DFT results

According to GW (G0W0 from PBE), ordered Mg0.75Zn0.25O in Pmmm (under uniaxial strain of -3% in the [100] direction) has a theoretical minimum direct energy gap of 5.738 eV. According to rev-vdW-DF2, c-BN has an enthalpy of formation of -1.4 eV atom⁻¹. When BN (F-43m) is measured, the formation enthalpy is -266.9 kJ/mol (powder, 298.15 K, fluorine bomb calorimetry). At the PBEsol level, SrMn2As2 in P-3m1 (-2% (0001) biaxial strain) (remark: not the ground state) shows a strain component in the direction normal to (0001) of 1.495 %. At the EAM (force field) level, CoNiAl2 in P4/mmm (+2.4% (100) biaxial strain) shows a strain energy of 9.222 meV atom⁻¹ and a direction-averaged in-plane stress σip (positive for tension) of 5.429 GPa. At the PBE level, Hf3TaNb2C6 in P-3m1 (+1.2% (11-20) biaxial strain) shows a density of electronic states g(E) within roughly 0.4 eV on either side of the Fermi level of 0.299 states/eV per atom, a strain energy of 5.839 meV atom⁻¹ and a direction-averaged in-plane stress σip (positive for tension) of 7.024 GPa. At the PET-OMAD-S (machine-learned potential) level, β-MoB in Cmcm (at 10 gigapascals) shows a volume per atom of 10 Å3/atom. When MoB (I41/amd) at ambient pressure is measured, the volume is 10.23 Å³/atom (diffraction). According to PBE+D3(BJ), AgCuAs2S2 in Pmn21 (-0.5% (001) biaxial strain) has a density of electronic states g(E) within roughly 0.4 eV on either side of the Fermi level of 0.090 states/eV per atom. At the HSE06@PBE level, Na2ZnS2 in Ibam shows a theoretical band gap of 3.4 eV. At the PBEsol level, Al8NAs4Sb3 in P3m1 (at the lattice parameters of Ga8NAs4Sb3) shows a density of electronic states g(E) within roughly 0.4 eV on either side of the Fermi level of 0.088 states/eV per atom. At the r²SCAN level, YNiC2 in Amm2 (-1% (001) biaxial strain) shows a volume per atom of 12 Å3/atom. At the r²SCAN level, MoVSn2S8 in C2/m (remark: doubtful: it includes the strain energy of another functional's geometry) shows an enthalpy of formation of -0.6 eV atom⁻¹. At the GFN1-xTB (tight binding) level, 4H-Ge in P63/mmc (+1.8% shear strain between [1-100] and [11-20]) (remark: without LO-TO splitting) shows a maximum zone-center phonon frequency (no LO-TO splitting) of 229 cm^-1. As measured, unstrained Ge (diamond, Fd-3m) has a highest zone-centre phonon of 300.7 cm⁻¹ (single crystal, 298 K, Raman scattering). According to PBEsol, MgO in Fm-3m (+3% (111) biaxial strain, out-of-plane dimension fixed) has a static dielectric constant of 12. In experiments on unstrained MgO (NaCl type, Fm-3m), the static permittivity is 10 (at 1 MHz). At the r²SCAN level, Al in Fm-3m (at 8 gigapascals) shows a density of electronic states g(E) within roughly 0.2 eV on either side of the Fermi level of 0.326 states/eV per atom, an average Fermi velocity of 15.50 10⁵ m/s, a polarization-averaged intraband plasma energy of 12.40 eV and a bulk resistivity × MFP, directional mean of 5.461 10⁻¹⁶ Ω m². In experiments on Al (Fm-3m) at ambient pressure, the plasma energy is 15.2 eV (from fit of measured dielectric function to free-electron model, optical) and the product of resistivity and mean free path is 7.6 10⁻¹⁶ Ω m² (single crystal, by Fuchs' model, residual resistivity against thickness). According to PBEsol, In3Ga3N4As2 in P3m1 (under uniaxial strain of +0.75% in the [0001] direction) has a volume per atom of 17 Å3/atom. According to WC, AlNbO4 in P2/c has an enthalpy of formation of -2.9 eV atom⁻¹. At the PBE+D3(BJ) level, TiSn3S8 in Pm (-0.8% biaxial strain in the (001) plane) (remark: doubtful) shows a density of electronic states g(E) within roughly 0.4 eV on either side of the Fermi level of 0.119 states/eV per atom. According to rev-vdW-DF2, Hf3Al3C5 in P63/mmc (remark: doubtful: it includes the strain energy of another functional's geometry) has an enthalpy of formation of -0.7 eV atom⁻¹. According to PBEsol, CoAl in R-3m (spins ferromagnetic) has a volume per atom of 12 Å3/atom. At the PET-OMat-S (machine-learned potential) level, SnF2 in P41212 (remark: without LO-TO splitting) shows a maximum zone-center phonon frequency (no LO-TO splitting) of 406 cm^-1. At the r²SCAN level, KBiTi2O6 in I-42m (remark: doubtful) shows a directionally averaged hole effective mass (harmonic mean) of 1.487 m_0. According to PET-OMAD-S+D3(BJ) (machine-learned potential), SbBiSe2Te in R3m has a compression modulus of 54 GPa. When SbBiSe2Te (alloy, R-3m) is measured, the bulk modulus is 46.5 GPa (high-pressure X-ray diffraction). According to LDA, PtCd2Zn in P4/mmm (under uniaxial strain of -1% in the [001] direction) has a volume per atom of 17 Å3/atom. According to r²SCAN, orthorhombic WSnO4 has a longest Sn–neighbour distance in the first coordination sphere of 2.371 Å. At the PBEsol level, SnSi2O6 in C2 (under uniaxial strain of -3% in the [100] direction) shows a strain energy of 1.506 meV atom⁻¹ and a uniaxial stress σ (positive in tension) of -1.113 GPa. At the HSE06@PBE level, Zn2SSe in P-4m2 (+0.75% biaxial strain in the (001) plane) shows a theoretical band gap of 2.7 eV. According to PBEsol, V4CN3 in Pm-3m (at 7.5 gigapascals) has a theoretical band gap of 0.0 eV. At the r²SCAN level, VSi in Pnma shows a density of electronic states g(E) within roughly 0.2 eV on either side of the Fermi level of 0.757 states/eV per atom. According to PBE+SOC, rock-salt HgS in Fm-3m has a density of electronic states g(E) within roughly 0.2 eV on either side of the Fermi level of 0.445 states/eV per atom and an average Fermi velocity of 5.540 10⁵ m/s. At the SevenNet-0+D3(BJ) (machine-learned potential) level, Cs2PbGeO4 in C2 shows an enthalpy of formation of -1.6 eV atom⁻¹. According to PET-OMat-S (machine-learned potential), LiNbS3 in R-3 (under uniaxial strain of +0.75% in the [1-100] direction) has a volume per atom of 20 Å3/atom. At the PBE level, a two-dimensional (2D) nanosheet of SnGeBi4Se8 (strained +0.5% along both in-plane axes) shows a strain energy of 0.299 meV atom⁻¹ and a mean normal membrane stress (tension positive) of 0.522 N/m.